Calculated properties

PW91 run on VO2(R), (100) surface, film thickness 6.8 Å finished: workfunction = 5.7 eV [observed: VO2 (P21/c): work function = 4.81 eV]
DFT-PBEsol run on PtCu5(100) slab in C2/m, film thickness 10.5 Å finished: workfunction = 4.7 eV
PBE+D3(BJ) run on 4H-Ag in P63/mmc, (0001) surface, 11.7 Å film finished: workfunction = 4.5 eV [observed: Ag (phase not stated): work function = 4.3 eV (vacuum work function)]
HSEsol run on ZnTeO4(100) slab in Pnma, film thickness 14.6 Å finished: workfunction = 6.8 eV
DFT-PBE run on YNi2P2 in I4/mmm, (100) surface, 3.8 Å film finished: workfunction = 3.7 eV
HSEsol run on Sb4Se3Te3, bismuth incorporated on the selenium sublattice (BiSe) (site 3 of 3) in a sheet, sublattice concentration 1/6 (remark: doubtful) finished: workfunction = 5.2 eV
DFT-PBEsol run on Hf2ZrC3(10-10) slab in P-3m1, film thickness 5.7 Å finished: workfunction = 4.1 eV
DFT (r2SCAN) run on WMo(010) slab in Cmmm, film thickness 6.7 Å finished: workfunction = 4.8 eV
DFT-PBEsol run on 2H-AgCoO2(11-20) slab, film thickness 7.1 Å finished: workfunction = 4.5 eV
DFT-PBEsol run on Hf2TiN3 in I4/mmm, (001) surface, 6.7 Å film finished: workfunction = 2.4 eV
rev-vdW-DF2 run on NbWGe2Si2, (100) slab, thickness: approx. 12 Å, indexing: ordered cell, substitution: Pt for outermost Ge finished: workfunction = 5.0 eV
DFT (LDA) run on gamma-P3N5(100) slab, film thickness 6.5 Å finished: workfunction = 6.8 eV
DFT-PBEsol run on MgCd3, (111) film, about 10 Å thick finished: workfunction = 4.0 eV
SCAN run on Co2Ag2Al3 in Cm, (010) surface, 4.3 Å film finished: workfunction = 4.2 eV
DFT-PBEsol run on ThCr2Si2-type BaRu2As2(101) slab in I4/mmm, film thickness 11.9 Å finished: workfunction = 3.9 eV
DFT-PBE run on TlBiSe2(11-20) slab in R-3m, film thickness 6.5 Å finished: workfunction = 4.3 eV [observed: TlBiSe2 (R-3m): work function = 4.7 eV ((001) face, 300 K, He I photoemission with sample bias)]